Task: estimate the DFT-LDA result for MgCu2-type Zn2Zr.
Answer: volume per atom 16 Å3/atom
When it is measured, the volume is 16.86 Å³/atom (diffraction).

Task: estimate the GLLB-SC result for CaCl2 [P42/mnm].
Answer: effective mass of electrons 0.48 m_e

Q: What does GGA-PBE give for NaYZr2O6 [Amm2] (at 6 GPa)?
A: The volume per atom is 14 Å3/atom.

Task: estimate the PET-MAD-S 1.6 (machine-learned potential) result for PbCdAs2 [P-4m2, tetragonal].
Answer: c44 27.08 GPa, polycrystalline Poisson's ratio ν (Hill average) 0.335, longitudinal sound speed in the polycrystalline material 3.390 km/s, polycrystalline transverse sound velocity 1.688 km/s and elastic-constant Debye temperature TD 181.7 K

Task: estimate the r2SCAN+D3(BJ) result for Bi3SbTe6 [R3m] (-1.5% biaxial strain in the (0001) plane, other dimensions held).
Answer: strain energy Es 4.618 meV per atom and avg. in-plane stress (+ = tension) -1.462 GPa

Q: What does rigid-ion Morse (force field) give for Sn3SiO8 [R-3, rhombohedral] ((0001) plane strained biaxially by -1%)?
A: The volume per atom is 10 Å3/atom.

Q: What does GGA-PBE give for rhombohedral LaAlO3 [R-3c] (at 9 GPa)?
A: The theoretical minimum direct band gap is 3.912 eV.
Experiment gives LaAlO3 (perovskite, R-3c) at ambient pressure a band gap of 5.6 eV.

Task: estimate the GGA-PBEsol result for a freestanding sheet of WVS2Se2 (+2% in-plane uniaxial strain perpendicular to the shortest lattice vector) (remark: doubtful).
Answer: electron work function 5.8 eV

Task: estimate the GW (G0W0 from LDA) result for Ba2CsPI2 [P-6m2, hexagonal].
Answer: theoretical minimum direct band gap 2.268 eV

Task: estimate the r2SCAN meta-GGA result for HfAl2SrO6 [R32, rhombohedral] (external pressure of 12 GPa).
Answer: theoretical electronic band gap 4.3 eV

Q: What does rVV10 give for AuPd6Cd [P4/mmm, tetragonal]?
A: The mean density of states in a window of roughly ±0.2 eV centred on EF is 1.019 states/eV per atom.

Q: What does PBE+D2 give for 2H-gallium(III) phosphide (+3% biaxial strain parallel to (0001), zero out-of-plane strain)?
A: The theoretical minimum direct band gap is 0.967 eV.
When GaP (P63mc) is measured, the band gap is 2.19 eV (nanostructure, film, 10 K, photoluminescence excitation).

Q: What does GGA-PBEsol give for MnP-type NiSi [Pnma] (at 4.5 GPa)?
A: The theoretical electronic band gap is 0.0 eV.
In experiments on NiSi (Pnma) at ambient pressure, the band gap is 0 eV (metallic, no gap).

Task: estimate the GGA-PBEsol result for AlGa [C2/m, monoclinic] ((001) plane strained biaxially by +2%).
Answer: mean Fermi velocity ⟨vF⟩ 13.08 10⁵ m/s, strain energy Es 5.534 meV per atom and avg. in-plane stress (+ = tension) 2.418 GPa

Q: What does GGA-PBE give for HfSn2SiO8 [Cmmm] (remark: doubtful: it includes the strain energy of another functional's geometry)?
A: The enthalpy of formation is -2.2 eV per atom.

Task: estimate the r2SCAN meta-GGA result for InSn3 [Fm-3m] (remark: doubtful).
Answer: mean Fermi velocity ⟨vF⟩ 11.00 10⁵ m/s

Task: estimate the HSE06@PBE result for Cs3RbCl4 [Cmmm].
Answer: theoretical minimum direct band gap 6.241 eV

Q: What does GLLB-SC give for lead zirconium oxide (PbZrO3) [P4mm, tetragonal]?
A: The theoretical minimum direct band gap is 4.646 eV.

Q: What does DFT-LDA give for SnSeTe [P3m1, trigonal]?
A: The mean density of states in a window of roughly ±0.2 eV centred on EF is 0.492 states/eV per atom and the mean Fermi velocity ⟨vF⟩ is 6.113 10⁵ m/s.

Q: What does GGA-PBEsol give for Al2Ta3Zr3C4 [P3m1, trigonal]?
A: The enthalpy of formation is -0.7 eV per atom.

Task: estimate the MACE-MPA-0 (machine-learned potential) result for Ti2MoN3 [P-3m1] (at 20 GPa).
Answer: volume per atom 9 Å3/atom

Q: What does SevenNet-l3i5+D3(BJ) (machine-learned potential) give for Ge3As4 [I-43d, cubic] ((001) plane strained biaxially by -0.8%)?
A: The volume per atom is 22 Å3/atom.

Task: estimate the GGA-PBE result for BaTaO3 [Pm-3m].
Answer: mean density of states in a window of roughly ±0.2 eV centred on EF 0.240 states/eV per atom

Task: estimate the r2SCAN meta-GGA result for Cd2PbSSe2 [I-4m2].
Answer: lowest zone-center optical phonon frequency (negative if imaginary) 18.26 cm^-1, orientationally averaged electronic relative permittivity εr,∞ 6.558 and long-wavelength refractive index n∞ averaged over polarisation directions 2.561